crystal & space group & system & method & remark & result & observed \\
\hline
chalcopyrite AgGaSe₂ & I-42d & - & r2SCAN & doubtful: it includes the strain energy of another functional's geometry & formation energy -0.53 eV per atom & formation enthalpy -239.4 kJ/mol (298 K, EMF) \\
Pd4BC & I422 & - & PBEsol & - & volume 11.6 Å³ per atom & - \\
Cl4 Mn1 Ni1 & - & 2D slab & r²SCAN+rVV10 & - & ionization energy 6.69 eV & - \\
Au1 P1 S1 Se1 & R3m & 3 GPa & PBEsol & - & lattice constant a 3.503 Å; density 7.090 g/cm³ & - \\
Ge2 Mg1 O6 Zn1 & R3 & fixed MgZnSn₂O₆ cell & PBE & - & calculated smallest direct gap 2.026 eV & - \\
CdC2Se2 & Pc & - & PET-OMAD-S (machine-learned potential) & - & volume 16.8 Å³ per atom & - \\
Ag1 Sc1 Se2 & R3m & - & PBEsol & - & volume 22.9 Å³ per atom & - \\
open-framework Si (Si24) & - & biaxial ε∥ = +3%, (100) plane & PBEsol & - & lattice constant a 3.779 Å; lattice constant b 11.01 Å; lattice constant c 13.04 Å; density 2.063 g/cm³; mean distance to the nearest neighbour 2.372 Å; shortest distance from Si to its first shell of neighbours 2.369 Å & Si (Cmcm): a = 3.818, b = 10.692, c = 12.637 Å (powder X-ray diffraction, on the paper's own axes); unstrained Si (Si24, Cmcm): density 2.163 g/cm³ \\
SnSi3 & R3m & +3% uniaxial strain along [0001] & PBEsol0 & doubtful: it includes the strain energy of another functional's geometry & energy relative to the unstrained cell 10.90 meV/atom & - \\
Be1 Cd4 Se2 Te3 & Cm & - & LDA & - & calculated band gap 0.43 eV & - \\
As4 Ru1 & P-1 & - & PET-OMAD-S (machine-learned potential) & - & bulk modulus 112 GPa & - \\
In1 N5 Sc4 & R-3m & (0001) plane strained biaxially by -3%, remaining dimensions unchanged & PBE & doubtful: the gap is so narrow that the bands may be inverted & hole mass (harmonic mean over directions) 0.389 m_e & - \\
O13 P2 Pb4 Sn2 & Imm2 & - & PBE & - & hole mass (harmonic mean over directions) 0.913 m_e & - \\
Fe1 P1 S3 & C2/m & biaxial ε∥ = +1.5%, (001) plane & rVV10 & - & largest spin moment on one atom 3.343 μB; energy relative to the unstrained cell 3.880 meV/atom; mean in-plane stress, positive in tension 2.034 GPa & unstrained Fe1 P1 S3 (monoclinic layered, C2/m): ordered moment 4.52 μB (single crystal, for Fe, 2 K, single-crystal neutron diffraction) \\
Al2 As3 In1 & C222 & - & PBEsol & - & hole mass (harmonic mean over directions) 0.174 m_e & - \\
Mo1 O6 Re1 & P4/mmm & 2.5 GPa & PW91 & - & calculated band gap 0.00 eV & - \\
Ge1 S2 & P4₂/nmc & (001) plane strained biaxially by -4.5%, remaining dimensions unchanged & GW (G0W0@PBE) & - & calculated smallest direct gap 2.780 eV & - \\
VTaC2 & P4/mmm & - & optB88-vdW & - & elastic constant C13 116.8 GPa; elastic constant C33 689.9 GPa; elastic constant C44 180.2 GPa & - \\
Ge1 Si11 & Pmm2 & +3% uniaxial deformation along [010], cell otherwise fixed & PBEsol & - & calculated smallest direct gap 0.244 eV & - \\
Pb2Si2Ge3C & Fmm2 & - & WC & - & density of states at the Fermi level 0.341 states/eV per atom & - \\
TaNbC2 & P4/mmm & -1.5% biaxial strain in the (110) plane & PBEsol & - & lattice constant a 3.126 Å; lattice constant c 4.375 Å; density 11.57 g/cm³; mean distance to the nearest neighbour 2.188 Å; shortest distance from C to its first shell of neighbours 2.188 Å; longest distance from C to its first shell of neighbours 2.232 Å & - \\
Mg1 Pb1 S2 & Pmmn & -2% [100] uniaxial strain & PBEsol & - & energy relative to the unstrained cell 2.527 meV/atom; uniaxial stress, positive in tension -1.835 GPa & - \\
Pt1 Si1 Zr1 & F-43m & fixed TiPtSi cell & PW91 & - & calculated smallest direct gap 1.942 eV & - \\
Ga1 S1 & Fm-3m & fixed GaSe cell & LDA & - & density of states within about 0.2 eV of the Fermi level 0.473 states/eV per atom & - \\
Al3GaO6 & R3 & - & HSE06@PBE & - & calculated band gap 6.66 eV & Al3GaO6 (alloy, R-3c): band gap 7.88 eV (film, XPS energy-loss onset) \\
Fe1 Ni1 Pt2 & P4/mmm & - & PBE & - & magnetic moment 1.05 μB per atom & - \\
PbSi5 & P3m1 & - & PBEsol & - & elastic constant C33 143.9 GPa; elastic constant C44 35.29 GPa; Poisson's ratio (Hill average) 0.289; longitudinal speed of sound in a polycrystal 5.320 km/s; transverse speed of sound in a polycrystal 2.899 km/s; elastic Debye temperature 340.1 K & - \\
Ga3 In1 P1 Sb3 & R3m & - & PET-OMAD-S (machine-learned potential) & without LO-TO splitting & highest zone-center phonon 299 cm⁻¹ & - \\
fluorite-type Al₂Pt & Fm-3m & - & WC & - & density of states within about 0.2 eV of the Fermi level 0.395 states/eV per atom; mean Fermi velocity 9.897 10⁵ m/s & - \\
Al1 Ga2 N3 & Imm2 & - & PW91 & - & hole mass (harmonic mean over directions) 0.476 m_e & - \\
Ge2 S3 Sc2 Se2 & P3m1 & biaxial ε∥ = +0.5%, (0001) plane & LDA & - & calculated band gap 0.70 eV & - \\
Al1 O6 Sb2 Ti1 & Pmm2 & 5 GPa & PBE & doubtful: it relaxed to a cell whose proportions differ from the given one's by over 8% & density of states within about 0.2 eV of the Fermi level 0.264 states/eV per atom; spin polarisation near the Fermi level 36.22 %; largest spin moment on one atom 0.325 μB & - \\